DFT results

| Formula | Symmetry | Case | Functional | Remark | Result | measured |
|---|---|---|---|---|---|---|
| Ge₂HfZrO₆ | P4/mmm | - | DFT (PBE) | doubtful: it includes the strain energy of another functional's geometry | E_f -2.2 eV/atom | - |
| MgGeN₂ | R3m | - | DFT (PBE) | without LO-TO splitting | highest phonon wavenumber at q = 0 (without LO–TO splitting) 813 cm-1 | - |
| BiSbSeTe₂ | Cm | +3% biaxial strain in the (001) plane | PET-OMat-S+D3(BJ) (machine-learned potential) | - | elastic strain energy 7.368 meV atom⁻¹; average in-plane stress (tensile positive) 1.218 GPa | - |
| KLaSn₂S₆ | P4/mmm | - | revPBE | doubtful: it includes the strain energy of another functional's geometry | E_f -0.8 eV/atom | - |
| thortveitite-type Mn₂V₂O₇ | - | +3% uniaxial strain along [100], other dimensions held | DFT (PBE) | - | electron effective mass m* 1.41 m_0 | - |
| PbSi2N4 | Cc | - | PET-OMAD-S (machine-learned potential) | - | lowest optical phonon frequency at Γ (imaginary shown as negative) 70.08 cm-1 | - |
| AuCu3-type YSn3 | Pm-3m | - | r2SCAN meta-GGA | - | E_f -0.4 eV/atom | formation enthalpy = -209.2 kJ/mol (calorimetry) |
| TiV₂NbO₈ | Pmmm | at 5 GPa | DFT (PBEsol) | - | average volume per atom 10 Å³ per atom | - |
| TaTi2C2N | P-3m1 | - | TPSS | - | near-Fermi-level density of states (DOS, window half-width ≈ 0.2 eV) 0.348 states/eV per atom | - |
| NaCl-type InTe | - | -1% biaxial strain in the (001) plane | r2SCAN meta-GGA | - | near-Fermi-level density of states (DOS, window half-width ≈ 0.2 eV) 0.449 states/eV per atom; elastic strain energy 1.141 meV atom⁻¹; average in-plane stress (tensile positive) -0.620 GPa | - |
| Mn₄N | Pm3̄m | - | DFT (PBE) | doubtful | near-Fermi-level density of states (DOS, window half-width ≈ 0.2 eV) 0.929 states/eV per atom; spin polarization near the Fermi level 59.57 %; largest local magnetic moment (spin contribution) 3.019 Bohr magnetons | ordered moment = 0.9 μB (perovskite type, for Mn, Mn(f) site, antiparallel to Mn(e)) |
| GeSSe | Pc | - | PBE+D3(BJ) | - | computed band-gap energy 1.4 eV | - |
| Pb₄Cd₄S₇Se | Cm | +1.2% uniaxial strain along [001] | PET-MAD-S 1.6 (machine-learned potential) | - | average volume per atom 29 Å³ per atom | - |
| Ga5AsSb4 | P4/mmm | - | DFT (PBE) | - | average volume per atom 23 Å³ per atom | - |
| PtRuNi₂Si₄ | Pm | - | vdW-DF2 | - | near-Fermi-level density of states (DOS, window half-width ≈ 0.2 eV) 0.347 states/eV per atom | - |
| Ni | - | - | rev-vdW-DF2 | - | elastic stiffness coefficient c12 167.9 GPa; elastic stiffness coefficient c44 134.1 GPa; largest local magnetic moment (spin contribution) 0.642 Bohr magnetons; ν_VRH 0.298; isotropic aggregate V_P 6.072 km/s; transverse sound velocity v_t of the polycrystalline aggregate 3.257 km/s | C12 = 154.9 GPa (fcc, 298 K), C44 = 118.5 GPa (single crystal, 298 K, demagnetised), ordered moment = 0.62 μB (for Ni, neutron scattering), Poisson's ratio = 0.31 (polycrystal, 295 K), longitudinal speed of sound = 5630 m/s, or 5.63 km/s (from measured elastic properties), transverse speed of sound = 2990 m/s, or 2.99 km/s (polycrystal, unmagnetized) |
| MgPb | P4/mmm | +3.6% biaxial strain in the (001) plane | DFT-LDA | doubtful | elastic strain energy 4.742 meV atom⁻¹ | - |
| CdSnS3 | R-3 | - | PBE+D3(BJ) | - | average volume per atom 22 Å³ per atom | - |
| InVSe₄ | P2₁/c | - | DFT (PBEsol) | - | net magnetization 0.2 μB per atom | - |
| As₄S₃Te₃ | Immm | at 2 GPa | PBE+D3(BJ) | - | average volume per atom 22 Å³ per atom | - |
| CsPt₂Se₃ | R3̄m | +2% biaxial strain in the (10-10) plane, other dimensions held | DFT (PBE) | - | computed band-gap energy 0.9 eV | - |
| PtPdSi | I4̄m2 | - | DFT (PBEsol) | - | near-Fermi-level density of states (DOS, window half-width ≈ 0.2 eV) 0.429 states/eV per atom; average Fermi velocity 6.776 10⁵ m/s | - |
| Y3GaN4 | R-3m | - | MACE-MPA-0 (machine-learned potential) | without LO-TO splitting | highest phonon wavenumber at q = 0 (without LO–TO splitting) 545 cm-1 | - |
| Fe₃Co₂Ni | Cmmm | -0.5% uniaxial strain along [010] | MACE-MPA-0 (machine-learned potential) | doubtful: it relaxed to a cell whose proportions differ from the given one's by over 8% | elastic strain energy 0.180 meV atom⁻¹; applied uniaxial stress (σ > 0 for tension) -0.988 GPa | - |